Within PET-MAD-S 1.6 (machine-learned potential), Ag3I4Na (P-43m, No. 215) (-0.75% biaxial strain in the (001) plane) is found to have an average volume per atom of 37 Å3/atom.
Within PET-MAD-S 1.6+D3(BJ) (machine-learned potential), TlGaSeTe (P-6m2) is found to have an average volume per atom of 30 Å3/atom.
Within DFT (PBEsol), As2In4PSb (P3m1, No. 156) is found to have an average volume per atom of 29 Å3/atom.
Within EAM (force field), AgAu (Imma, No. 74) is found to have an average volume per atom of 17 Å3/atom.
Within DFT (PBE), InAlPAs (Pmm2) is found to have an average volume per atom of 25 Å3/atom.
Within MACE-MPA-0 (machine-learned potential), HfO4Si (P21, No. 4) is found to have an average volume per atom of 23 Å3/atom. In the lab, HfO4Si (I41/amd) shows a volume of 10.73 Å³/atom (diffraction).
Co4PbZn (P-6m2, No. 187) was studied in DFT (PBE), where its average volume per atom equals 14 Å3/atom.
NbN (Fm-3m) was studied in DFT (PBE), where its average volume per atom equals 11 Å3/atom. In experiments on it, the volume is 10.57 Å³/atom (diffraction).
SnGeSSe (Pmc21) (+0.5% uniaxial strain along [001]) was studied in DFT-LDA, where its average volume per atom equals 22 Å3/atom.
Within MS2, α-CTa2 (P-3m1, No. 164) (-2% biaxial strain in the (0001) plane) is found to have an average volume per atom of 13 Å3/atom. When unstrained CTa2 (P-3m1) is measured, the volume is 13.77 Å³/atom (293 K, diffraction).
Within PET-OMat-S (machine-learned potential), ordered Sn0.5Ge0.1Si0.4 (Imm2, No. 44) (-1% biaxial strain in the (001) plane) is found to have an average volume per atom of 28 Å3/atom.
Within DFT (PBEsol), Cs2AuTiF6 (Fm-3m) (at 3 GPa) is found to have an average volume per atom of 18 Å3/atom.
Within DFT (PBE), NZr (P63/mmc, No. 194) (-1% biaxial strain in the (0001) plane) is found to have an average volume per atom of 12 Å3/atom. When unstrained NZr (Fm-3m) is measured, the volume is 11.99 Å³/atom (diffraction).
Within DFT-LDA, HgPbSe2 (P3m1, No. 156) is found to have an average volume per atom of 32 Å3/atom.
Co3NiSi8 (Cmmm, No. 65) was studied in GFN1-xTB (tight binding), where its average volume per atom equals 14 Å3/atom.
O3Te (R-3c, No. 167) was studied in CHGNet 0.3.0 (machine-learned potential), where its average volume per atom equals 12 Å3/atom. Experimentally, O3Te (R-3c) has a volume of 11.27 Å³/atom (diffraction).
Ag3V (Pm-3m, No. 221) was studied in DFT (PBE), where its average volume per atom equals 18 Å3/atom.
Within SevenNet-l3i5 (machine-learned potential), InLiO (P4/mmm, No. 123) is found to have an average volume per atom of 13 Å3/atom.
Within PBE+D3(BJ), AlB5N3P3 (Amm2, No. 38) is found to have an average volume per atom of 12 Å3/atom.
InGaP2 (P3m1) (-1.6% biaxial strain in the (0001) plane) was studied in PBE+D3, where its average volume per atom equals 23 Å3/atom.
Within DFT-LDA, Hg2Te3Zn (C2, No. 5) is found to have an average volume per atom of 27 Å3/atom.
CdHgSTe (Pmm2, No. 25) (-1% biaxial strain in the (001) plane) was studied in Stillinger-Weber (force field), where its average volume per atom equals 29 Å3/atom.
FeNi4S8 (R-3m, No. 166) was studied in PET-OMat-S (machine-learned potential), where its average volume per atom equals 16 Å3/atom.
Within MACE-MPA-0 (machine-learned potential), rhombohedral CdO3Sn (-0.5% biaxial strain in the (0001) plane) is found to have an average volume per atom of 13 Å3/atom.